DFT results

Li2Ca3Zn2P4 [P-3m1] by hybrid DFT (HSE06) -> calculated smallest valence-to-conduction band separation at the same k-point 1.56 eV
Bi4Te5S [Cm] by hybrid DFT (HSE06) -> calculated smallest valence-to-conduction band separation at the same k-point 0.71 eV
palmierite-type V₂Pb₃O₈ by hybrid DFT (HSE06) -> calculated smallest valence-to-conduction band separation at the same k-point 4.42 eV, volumetric mass density 7.44 g cm⁻³, ΔE vs. competing phases 34 meV per atom
AlS [R-3m] by HSE06+D3 -> calculated smallest valence-to-conduction band separation at the same k-point 3.21 eV, volumetric mass density 2.34 g cm⁻³, ΔE vs. competing phases 86 meV per atom
PbLa2S4 [I-42d] by hybrid DFT (HSE06) -> calculated smallest valence-to-conduction band separation at the same k-point 3.08 eV
BaZrB₂O₆ [R-3c, No. 167] by hybrid DFT (HSE06) -> calculated smallest valence-to-conduction band separation at the same k-point 6.04 eV
Zn₂HgS₃ [Fdd2, No. 43] by r2SCANh -> calculated smallest valence-to-conduction band separation at the same k-point 2.08 eV, calculated SOC-corrected band gap 2.06 eV, volumetric mass density 5.52 g cm⁻³, ΔE vs. competing phases 19 meV per atom
AsS₂ [P2₁, No. 4] by hybrid DFT (HSE06) -> calculated smallest valence-to-conduction band separation at the same k-point 2.06 eV
Zn2SnSiAs4 [I-4] by r2SCANh -> calculated smallest valence-to-conduction band separation at the same k-point 1.51 eV, calculated SOC-corrected band gap 1.40 eV, volumetric mass density 5.16 g cm⁻³, ΔE vs. competing phases 7 meV per atom
Gd₂CaTe₄ [P2/m, No. 10] by hybrid DFT (HSE06) -> calculated smallest valence-to-conduction band separation at the same k-point 1.29 eV
AlNdO₃ [R-3c, No. 167] by hybrid DFT (HSE06) (remark: 4f levels left out) -> calculated smallest valence-to-conduction band separation at the same k-point 5.79 eV, calculated SOC-corrected band gap 5.71 eV
BeHg₄S₅ [I-4, No. 82] by hybrid DFT (HSE06) -> calculated smallest valence-to-conduction band separation at the same k-point 1.21 eV
HgCuSeCl [Pbam, No. 55] by hybrid DFT (HSE06) -> calculated smallest valence-to-conduction band separation at the same k-point 1.59 eV, calculated SOC-corrected band gap 1.61 eV
Cd₅Te₄S [P3m1, No. 156] by r2SCAN+rVV10 -> calculated smallest valence-to-conduction band separation at the same k-point 0.63 eV
CuYTe₂ [P2/m, No. 10] by hybrid DFT (HSE06) -> calculated smallest valence-to-conduction band separation at the same k-point 1.16 eV
SrY2O4 [Pnma] by hybrid DFT (HSE06) -> calculated smallest valence-to-conduction band separation at the same k-point 5.30 eV; vs observed: band gap = 6.1 eV (vacuum-ultraviolet reflectance)
SnK₃Te₃ [P2₁/c, No. 14] by hybrid DFT (HSE06) -> calculated smallest valence-to-conduction band separation at the same k-point 2.07 eV
ScGaB₂O₆ [R-3, No. 148] by hybrid DFT (HSE06) -> calculated smallest valence-to-conduction band separation at the same k-point 6.68 eV, calculated SOC-corrected band gap 6.51 eV, volumetric mass density 4.16 g cm⁻³, ΔE vs. competing phases 3 meV per atom
CuZn2InSe4 [I-42m] by hybrid DFT (HSE06) -> calculated smallest valence-to-conduction band separation at the same k-point 1.44 eV, volumetric mass density 5.40 g cm⁻³, ΔE vs. competing phases 4 meV per atom
SnLi₄Se₄ [Pnma, No. 62] by r2SCAN+rVV10 -> calculated smallest valence-to-conduction band separation at the same k-point 2.16 eV
Ag₃SrF₆ [Cmmm, No. 65] by hybrid DFT (HSE06) -> calculated smallest valence-to-conduction band separation at the same k-point 1.43 eV
scheelite SrWO4 [I41/a] by r2SCANh -> calculated smallest valence-to-conduction band separation at the same k-point 5.90 eV, calculated SOC-corrected band gap 5.86 eV, volumetric mass density 6.36 g cm⁻³, ΔE vs. competing phases -109 meV per atom; vs observed: density = 6.35 g/cm³ (scheelite, calculated from X-ray cell)
Ca₄As₂O₉ [P-3c1, No. 165] by hybrid DFT (HSE06) -> calculated smallest valence-to-conduction band separation at the same k-point 5.19 eV
TiBa₄O₆ [R-3c, No. 167] by hybrid DFT (HSE06) -> calculated smallest valence-to-conduction band separation at the same k-point 4.16 eV